Computed values

Crystal & Space group & Case & Method & Remark & Result & lab value \\
\hline
monoclinic ordered Zr$_{0.5}$Ti$_{0.5}$TaSi & Cm & - & mBEEF & doubtful: it includes the strain energy of another functional's geometry & E$_{form}$ -0.57 eV/atom & - \\
Au3Cu & Pm-3m & - & r²SCAN & - & unit-cell parameter a 4.011 Å; theoretical density 16.84 g/cm3; average nearest-neighbour interatomic distance 2.836 Å; shortest center-to-vertex distance in the Cu coordination polyhedron 2.836 Å; longest Cu–neighbour distance in the first coordination sphere 2.836 Å & a = 3.985 Å (cP4) \\
monoclinic NaLiZnSnSe$_4$ & Pc & - & PBEsol & - & volume 26.6 Å3/atom & - \\
Y2AlSi2 & Immm & +0.5% biaxial strain in the (001) plane & HSE06 & - & lowest optical phonon frequency at Γ (imaginary shown as negative) 140.4 cm^-1 & - \\
rhombohedral Rb2InBiI6 & R3, No. 146 & at 1 gigapascals & HISS+SOC & doubtful: this method may have relaxed the cell to another structure than the given one & calculated electronic band gap 0.97 eV & - \\
antiperovskite Sc$_3$InN & Pm$\bar{3}$m & uniaxial strain ∥ [111]: -3%, transverse dimensions constant & PET-MAD-S 1.6 (machine-learned potential) & - & lowest optical phonon frequency at Γ (imaginary shown as negative) 153.6 cm^-1 & - \\
Sr2PbO4-type Cd$_2$SnO$_4$ & - & under biaxial strain of +2.4% in the (100) plane & MACE-MPA-0 (machine-learned potential) & - & ΔE vs. the undeformed cell 9.667 meV atom⁻¹; average in-plane stress (tensile positive) 4.723 GPa & - \\
monoclinic calcium thallium iodide (CaTl$_2$I$_4$) & C2/m & uniaxial strain ε = -2.4% along [010] & HISS & - & calculated E$_g$^dir 3.770 eV & - \\
monoclinic ordered Cd$_{0.25}$Hg$_{0.5}$Zn$_{0.25}$Te & Pm & - & r²SCAN+SOC & doubtful: it includes the strain energy of another functional's geometry & enthalpy of mixing ΔH$_{mix}$ from the Pm end members Cd$_3$ZnTe$_4$ and Hg$_3$ZnTe$_4$ 2.488 meV atom⁻¹ & - \\
orthorhombic hafnium aluminum nitride (Hf$_2$AlN$_3$) & Immm & lattice fixed to that of Hf$_2$ZrN$_3$ & PET-OMat-S (machine-learned potential) & - & lowest optical phonon frequency at Γ (imaginary shown as negative) -39.23 cm^-1 & - \\
Zn3S2Te & P63mc & - & r²SCAN & - & volume 22.4 Å3/atom & - \\
tetragonal Hf-Pd-Cd compound HfPd$_6$Cd & P4/mmm & - & PET-OMat-S (machine-learned potential) & - & elastic constant C$_{44}$ 82.46 GPa; ν$_H$ 0.334; polycrystalline longitudinal elastic wave velocity v$_l$ 4.333 km s⁻¹; transverse acoustic velocity v$_T$ in polycrystalline form 2.162 km s⁻¹; elastic Debye temperature θ$_D$ 284.9 K & - \\
orthorhombic Ca-Cu-Ga compound CaCuGa$_3$ & F222 & - & r²SCAN & - & unit-cell parameter a 5.820 Å; b lattice parameter 5.848 Å; theoretical density 5.687 g/cm3; average nearest-neighbour interatomic distance 2.633 Å; mean separation ⟨d⟩ between copper and its 4 closest neighbors 2.517 Å & - \\
monoclinic Te4Sb3AsBr4 & Cm, No. 8 & same cell size and shape as Te4Sb3AsI4 & rVV10 & - & average nearest-neighbour interatomic distance 2.941 Å; average Br-site bond length (3 nearest neighbors) 3.140 Å & - \\
trigonal hafnium titanium indium nitride (HfTiInN) & P$\bar{3}$m1 & - & mBEEF & - & E$_{form}$ -1.11 eV/atom & - \\
orthorhombic Al$_2$B$_3$N$_5$ & Imm2 & under biaxial strain of +2% in the (001) plane & PBEsol & - & lowest optical phonon frequency at Γ (imaginary shown as negative) 251.4 cm^-1; average lattice thermal conductivity at 300 K 77.64 W/m-K; average κ$_L$ at 300 K (isotopically pure) 80.09 W/m-K & - \\
rhombohedral PbB$_2$SnO$_6$ & R$\bar{3}$ & uniaxial strain ∥ [0001]: +3%, transverse dimensions constant & r²SCAN & - & ΔE vs. the undeformed cell 3.980 meV atom⁻¹; longitudinal stress in uniaxial tension (+) or compression (−) 3.450 GPa & - \\
orthorhombic MgYNO & Pmc2$_1$ & - & DD-RSH-CAM & - & calculated E$_g$^dir 3.208 eV & - \\
monoclinic indium bismuth selenide (InBiSe) & P2$_1$/m & - & r²SCAN+rVV10 & - & E$_{form}$ -0.38 eV/atom & - \\
tetragonal Sr-Ca-Mg compound SrCa$_4$Mg & P4/mmm & - & SevenNet-0 (machine-learned potential) & - & G$_{Hill}$ 7.51 GPa; aggregate Young's modulus Y (VRH) 19.55 GPa; elastic constant C$_{11}$ 24.94 GPa; elastic constant C$_{12}$ 9.98 GPa; elastic constant C$_{13}$ 14.12 GPa; elastic constant C$_{33}$ 21.86 GPa & - \\
tetragonal BaRu$_2$BP & I4mm & - & HSE06 & without LO-TO splitting & ω$_{max}$(Γ) 532 cm^-1 & - \\
cubic Hf-Co compound HfCo$_3$ & Pm$\bar{3}$m & lattice fixed to that of HfIr$_3$ & PBEsol+DMFT & - & calculated electronic band gap 0.00 eV & - \\
tetragonal Ba$_4$SbTe$_2$Cl & I4/mmm & - & vdW-DF-cx & - & hole effective mass m$_h$* harmonically averaged over directions 0.351 m₀ & - \\
BaZrV2O8 & P-3m1 & - & PBEsol & without LO-TO splitting & ω$_{max}$(Γ) 973 cm^-1 & - \\
tetragonal Y$_2$NBi & P4/nmm & under biaxial strain of +2% in the (110) plane & r²SCAN & - & lowest optical phonon frequency at Γ (imaginary shown as negative) 47.46 cm^-1 & - \\
trigonal potassium indium ruthenium hydride (KInRuH$_6$) & P312 & - & MACE-MPA-0 (machine-learned potential) & - & elastic constant C$_{11}$ 114.8 GPa; elastic constant C$_{12}$ 66.57 GPa; elastic constant C$_{13}$ 15.34 GPa; elastic constant C$_{33}$ 44.83 GPa; elastic constant C$_{44}$ -1.61 GPa & - \\
monoclinic magnesium cadmium mercury sulfide (MgCdHgS$_3$) & Cm & - & r²SCAN & - & theoretical density 4.869 g/cm3; average nearest-neighbour interatomic distance 2.482 Å; unit-cell parameter a 13.64 Å; b lattice parameter 4.130 Å; unit-cell edge length c 5.801 Å; lattice angle β of the conventional cell 115.2 degrees & - \\
orthorhombic Cu$_2$SiS$_3$ & Imm2 & under biaxial strain of -2.25% in the (010) plane & PBEsol+D3 & - & volume 16.5 Å3/atom & - \\
2H-SiC & P6$_3$mc & under +3% shear between [1$\bar{1}$00] and [11$\bar{2}$0] & r²SCAN+D4 & without LO-TO splitting & ω$_{max}$(Γ) 852 cm^-1 & unstrained SiC (3C (zinc blende), F-43m): highest zone-centre phonon 797.5 cm⁻¹ (292 K, FTIR reflectance) \\
monoclinic sodium chromium titanium sulfide (NaCrTiS$_4$) & Cm & under 2.5 GPa pressure & PBEsol & without LO-TO splitting & ω$_{max}$(Γ) 412 cm^-1 & - \\
rocksaline MgMoN$_2$ & - & - & r²SCAN+D3(BJ) & - & total (electronic + ionic) dielectric constant 15.0 & - \\
tetragonal Pt-Au-Cu compound Pt$_2$AuCu & P4/mmm & lattice fixed to that of Ni$_2$AuCu & HSE06 & - & near-Fermi-level density of states (DOS, window half-width ≈ 0.2 eV) 0.579 states/eV per atom; average Fermi velocity 5.512 10⁵ m/s & - \\